DFT results

compound  symmetry  case  functional  remark  result  measured
InSnSb  P3m1  -  HSE06  -  mean atomic volume 29.5 A^3/atom  -
PtTe5  P2/m  -  HISS  -  mean atomic volume 29.6 A^3/atom  -
V2Mn3  Fmmm  -  r2SCAN  -  length of lattice vector a 4.014 Å; lattice parameter b 4.015 Å; unit-cell parameter c 14.18 Å; density 7.751 g/cc; average nearest-neighbor distance 2.451 Å; mean interatomic distance between manganese and its 8 nearest neighbouring atoms 2.459 Å  -
Hg3Zn2S5  Imm2  -  r2SCAN  -  hole effective mass (harmonic mean over directions) 0.225 mₑ  -
wurtzite-stannite Cu2MnSiS4  -  -  HLE17  -  theoretical bandgap energy 1.64 eV  -
Ca2SCl2  P-3m1  -  PET-OMat-S+D3(BJ) (machine-learned potential)  -  mean atomic volume 25.3 A^3/atom  -
SO3  P21/c  +4.5% shear strain between [001] and [010]  DD-RSH-CAM  -  theoretical bandgap energy 10.92 eV  -
AlGa5P5As  P3m1  -  PBEsol  -  mean atomic volume 20.6 A^3/atom  -
HgPbF6  R-3  -  PET-MAD-S 1.6 (machine-learned potential)  -  mean atomic volume 16.1 A^3/atom  -
Ni6CuNb  Cmmm  -1% biaxial strain in the (001) plane  MN15-L  -  theoretical bandgap energy 0.00 eV  -
Al2CaSi2O8  P-3  -  rigid-ion Morse (force field)  without LO-TO splitting  ω_max(Γ) 984 cm⁻¹  -
Cu5Nb  F-43m  -  r2SCAN  -  density of electronic states g(E) within roughly 0.2 eV on either side of the Fermi level 0.477 states/eV per atom; Drude plasma energy ħω_p averaged over directions 2.133 eV; orientation-averaged ρλ product 26.63 10⁻¹⁶ Ω m²  -
In2Pd2Sc  P-3m1  -  PBEsol  -  ΔH_f -0.69 eV/atom  -
1T-HfSe2  P-3m1  -2.4% uniaxial strain along [11-20], other dimensions held  PBE0  -  theoretical lowest direct bandgap 2.735 eV  unstrained HfSe2 (1T, P-3m1): smallest direct gap 2.02 eV (reflectivity)
HgMgGe2As4  I-4  -  HSE06  -  theoretical lowest direct bandgap 0.638 eV  -
BeHgZnS3  Imm2  -0.75% biaxial strain in the (100) plane  HSE06  -  theoretical bandgap energy 2.37 eV  -